DFT results

Calculations on Ga5AlP6 (P3m1) (+0.5% biaxial strain in the (0001) plane) with PET-OMat-S (machine-learned potential) yield a strain energy per atom of 0.667 meV/atom and a mean biaxial stress (tension positive) of 0.972 GPa.

With PBEsol, we obtain for SrBaO4 (I422) a formation energy from the elements of -1.76 eV per atom.

With PBE, we obtain for AlAg (P-6m2) a cell volume per atom of 16.9 Å^3/atom. In experiments on AlAg (R-3m), the volume is 17.18 Å³/atom (diffraction).

With GLLB-SC, we obtain for Ti3SrBa2O9 (Cmmm) (at 4 GPa) a calculated band gap Eg of 3.84 eV.

Calculations on purple gold (AuAl2) with PBE (remark: without LO-TO splitting) yield a highest optical phonon frequency at Γ of 253 1/cm.

With PBEsol, we obtain for clinoenstatite (MgSiO3) (P21/c) (remark: doubtful) a hole effective mass (harmonic mean over directions) of 5.764 m₀.

With r2SCAN, we obtain for SnGe (R-3m) (+1% biaxial strain in the (0001) plane) an average DOS within approximately ±0.2 eV of the Fermi level of 0.146 states/eV per atom, a strain energy per atom of 1.604 meV/atom and a mean biaxial stress (tension positive) of 0.996 GPa.

With MACE-MPA-0 (machine-learned potential), we obtain for B1 lithium hydride (-3.6% biaxial strain in the (111) plane) a cell volume per atom of 7.5 Å^3/atom. As measured, unstrained LiH (Fm-3m) has a volume of 8.16 Å³/atom (diffraction).

With PBEsol, we obtain for a nanosheet of hafnium disulfide an ionisation energy of 6.29 eV.

Calculations on sodium peroxide (P-62m) (-0.8% biaxial strain in the (11-20) plane) with mBJ yield a calculated direct gap Eg,dir of 5.472 eV.

With LDA, we obtain for In2AlP2As (Cm) a cell volume per atom of 24.1 Å^3/atom.

Calculations on wurtzite magnesium telluride (P6_3mc) (+2.4% uniaxial strain along [0001], other dimensions held) with HSE06@PBE yield a calculated band gap Eg of 2.97 eV. As measured, unstrained MgTe (β, wurtzite, P63mc) has a band gap of 3.49 eV (direct).